Measurements on Cd2GeO4 (amorphous) find an optical gap of 3.4 eV. We ran HSE06 hybrid DFT on Cd2GeO4 (space group I-42m) and found that its calculated band gap is 3.07 eV.

When Ga4AlNSb4 (space group R3m, no. 160) is calculated with HISS, the calculated band gap is 0.00 eV.

When ZrTiAg (space group P4/mmm, no. 123) (same cell size and shape as ZrTiCu) is calculated with DFT (PBEsol), the calculated band gap is 0.00 eV.

We ran HSE06 hybrid DFT on Ta4CuAu2 (space group Cmmm) (on the lattice of Ta4CuNi2) and found that its calculated band gap is 0.00 eV.

When GaAlSTe2 (space group Cc, no. 9) is calculated with HSE06 hybrid DFT, the calculated band gap is 2.74 eV.

In experiments on SnSe2 (phase not stated) at ambient pressure, the band gap is 1.0 eV (indirect, bulk). When SnSe2 (space group R-3m) (at 3 GPa) is calculated with TPSSh, the calculated band gap is 0.49 eV.

When SrCuAs (space group P-6m2) is calculated with DFT (PBEsol), the calculated band gap is 0.00 eV.

We ran r2SCAN+SOC on LaPt2Sn2 (space group I4/mmm, no. 139) and found that its calculated band gap is 0.00 eV.

When ordered In0.5Ga0.375Al0.125P (space group P-4m2, no. 115) is calculated with evGW@r2SCAN, the calculated band gap is 2.12 eV.

In experiments on NaSbTe2 (alloy, Fm-3m), the band gap is 0.47 eV. When NaSbTe2 (space group R3m) is calculated with AK13, the calculated band gap is 1.23 eV.

When RbAgPbF6 (space group P312) is calculated with r2SCAN+SOC, the calculated band gap is 1.51 eV.

In experiments on unstrained YZnAsO (P4/nmm), the band gap is 1.9 eV (optical). We ran r2SCAN meta-GGA on YZnAsO (space group R-3m, no. 166) (same cell size and shape as YZnPO) and found that its calculated band gap is 1.18 eV.

Measurements on Al0.25Ga0.25In0.5P (alloy, F-43m) find a band gap of 2.25 eV (disordered alloy, at direct-indirect crossover composition). We ran GW (G₀W₀@r2SCAN) on In2GaAlP4 (space group R3m) and found that its calculated band gap is 1.95 eV.

We ran HSE06 hybrid DFT on CaScAg2Pb2 (space group P-3m1, no. 164) (same cell size and shape as CaScCu2Pb2) and found that its calculated band gap is 0.00 eV.

When Ti3Cu (space group Immm, no. 71) is calculated with DFT (PBEsol), the calculated band gap is 0.00 eV.

We ran DFT-LDA on NaPt2Se3 (space group R-3m) and found that its calculated band gap is 0.46 eV.

When Ga3AlP2Sb2 (space group P3m1) (+2% uniaxial strain along [11-20], other dimensions held) is calculated with DFT (PBEsol), the calculated band gap is 0.00 eV.

We ran r2SCAN meta-GGA on ordered Hf0.5Ti0.5N (space group Pmma, no. 51) (same cell size and shape as HfMoN2) and found that its calculated band gap is 0.00 eV.

When SrB2SiO6 (space group R-3) (on the lattice of CaB2SiO6) is calculated with HSE06 hybrid DFT, the calculated band gap is 7.64 eV.

When Re3Se4Te2 (space group P-3m1) is calculated with N12-SX, the calculated band gap is 0.00 eV.

When unstrained Sr2Sb2O2S3 (P21/c) is measured, the band gap is 2.44 eV (powder, diffuse reflectance). We ran HSE06 hybrid DFT on Sr2Sb2O2S3 (space group C2/m, no. 12) (-2.4% isotropic strain within the (001) plane) and found that its calculated band gap is 1.67 eV.

When tantalum disulfide (TaS2) (space group R-3m, no. 166) ((0001) plane strained biaxially by -2.4%, remaining dimensions unchanged) is calculated with DFT-LDA, the calculated band gap is 0.00 eV.

We ran r2SCAN meta-GGA on Ge3Si6C (space group Cm, no. 8) (ε_[001] = -3%, uniaxial) and found that its calculated band gap is 0.15 eV.

We ran HISS on WMnAl (space group I4mm, no. 107) and found that its calculated band gap is 0.00 eV.

We ran HSE06 hybrid DFT on CoMnB (space group Fmmm, no. 69) and found that its calculated band gap is 0.00 eV.

We ran MN12-SX on KBa2BiO5 (space group Immm, no. 71) (-3% isotropic strain within the (010) plane) and found that its calculated band gap is 3.27 eV.

When ordered Ge0.625Si0.375 (space group Cm, no. 8) (+2% isotropic strain within the (010) plane) is calculated with mBEEF, the calculated band gap is 0.81 eV.

In experiments on Al1.5Ga0.5O3 (alloy, R-3c), the band gap is 7.88 eV (film, XPS energy-loss onset). When ordered Al1.5Ga0.5O3 (space group Pc, no. 7) (ε_[010] = -2%, uniaxial) is calculated with HSE06 hybrid DFT, the calculated band gap is 6.41 eV.

When AgSbS (space group Pnma) is calculated with LAK, the calculated band gap is 0.53 eV.

As measured, unstrained BaO (Fm-3m) has a band gap of 4.2 eV (single crystal). We ran DFT (PBEsol) on NiAs-type BaO (space group P63/mmc) (-2% biaxial strain in the (11-20) plane) and found that its calculated band gap is 2.39 eV.

When ordered In0.2Ga0.8P (space group I-4m2, no. 119) is calculated with HSEsol, the calculated band gap is 2.10 eV.

We ran HSE06+D3(BJ) on ScBrI2 (space group Cm, no. 8) and found that its calculated band gap is 3.35 eV.